DFT results

formula, space group, system, method, remark, result, lab value
FeAlP2S6, -, isolated sheet, r2SCAN meta-GGA, -, maximum site-projected spin moment 2.807 Bohr magnetons, -
InAlN2, "R-3m, rhombohedral", -, DFT (PBEsol), -, cell volume per atom 10.4 A^3/atom, -
Cd3Mg3S4Se2, "Cm, monoclinic", -, SevenNet-l3i5 (machine-learned potential), -, cell volume per atom 20.5 A^3/atom, -
Ag8S, "Immm, orthorhombic", -, rev-vdW-DF2, -, density of states within about 0.2 eV of the Fermi energy 0.176 states/eV per atom, -
Mo2WTa2, "I4mm, tetragonal", "+1.5% biaxial strain in the (001) plane, other dimensions held", r2SCAN meta-GGA, -, density of states within about 0.2 eV of the Fermi energy 0.504 states/eV per atom, -
TiRhNi2, P63/mmc, -, DFT (PBE), -, maximum site-projected spin moment 0.000 Bohr magnetons, -
SnCSi, "Cm, monoclinic", -, DFT (PBEsol), doubtful: it includes the strain energy of another functional's geometry, E_form 0.42 eV per atom, -
Co6GeSi, "P4/mmm, tetragonal", -, PET-OMat-S (machine-learned potential), -, bulk modulus K 167 GPa, -
Zn5S3Te2, "C2, monoclinic", +3% uniaxial strain along [010], PBE+D3(BJ), -, calculated energy band gap 1.46 eV, -
cubic CsPbBr3, Pm-3m, +1.5% uniaxial strain along [110], DFT (PBEsol), without LO-TO splitting, highest phonon wavenumber at q = 0 (without LO–TO splitting) 103 cm⁻¹, -
ZnMgGeSb2, "P-6m2, hexagonal", at 1.5 GPa, r2SCAN meta-GGA, -, relative change in volume ΔV/V0 -3.442 %, -
Ta2O5, Pmmn, +2.25% uniaxial strain along [010], DFT (PBE), -, directional harmonic mean hole mass ⟨1/mh*⟩⁻¹ 2.160 m_e, -
Al2GaLuO6, "R3, rhombohedral", -, LAK, -, me* 0.39 m_e, -
FeCoMnNi, Pmmm, -1% uniaxial strain along [100], DFT (PBEsol), -, total magnetic moment per atom 1.03 Bohr magnetons per atom, "unstrained FeCoMnNi (fcc, Fm-3m): saturation moment per atom 0.19 μB (as-cast, not at 0 K)"
MgZn3O4, P3m1, +0.8% biaxial strain in the (0001) plane, PBEsol+D3, -, me* 0.21 m_e, -
Pb2Ru3La, "P6/mmm, hexagonal", -, DFT (PBEsol), -, length of lattice vector a 5.803 Å; unit cell dimension c 4.224 Å; mass per unit volume 11.54 g/cm3; average nearest-neighbor distance 2.805 Å; shortest Ru nearest-neighbour distance 2.696 Å; distance from Ru to its farthest first-shell neighbor 2.901 Å, -
Ag2CdSiSe4, Aem2, -, DFT (PBEsol), -, E_form -0.32 eV per atom, -
Sn4SSe7, "P3m1, trigonal", -, r2SCAN meta-GGA, -, calculated energy band gap 0.00 eV, -
Ti2W3Si4, "C2/m, monoclinic", -, MACE-MPA-0 (machine-learned potential), -, E_form -0.25 eV per atom, -
MoN, "P6_3/mmc, hexagonal", -1.6% biaxial strain in the (0001) plane, r2SCAN meta-GGA, -, length of lattice vector a 2.800 Å; unit cell dimension c 11.49 Å; mass per unit volume 9.356 g/cm3; average nearest-neighbor distance 2.144 Å; shortest Mo nearest-neighbour distance 2.124 Å; distance from Mo to its farthest first-shell neighbor 2.203 Å, unstrained MoN (hexagonal): density 9.18 g/cm³ (theoretical density)
PbF2, "Fm-3m, cubic", -, PW91, -, lowest zone-centre optic mode frequency (negative when imaginary) 91.56 cm⁻¹, -
MgSiO3 ilmenite, -, -, PET-OMat-S (machine-learned potential), -, total energy with respect to the P21/c structure 112.3 meV per atom, -
WO3, Cmcm, +2.4% biaxial strain in the (010) plane, PET-OMAD-S (machine-learned potential), -, cell volume per atom 14.3 A^3/atom, unstrained WO3 (P21/c): volume 13.24 Å³/atom (diffraction)
AlAuSe2, "Pmn2_1, orthorhombic", "+2.4% uniaxial strain along [100], other dimensions held", DFT-LDA, -, me* 0.28 m_e, -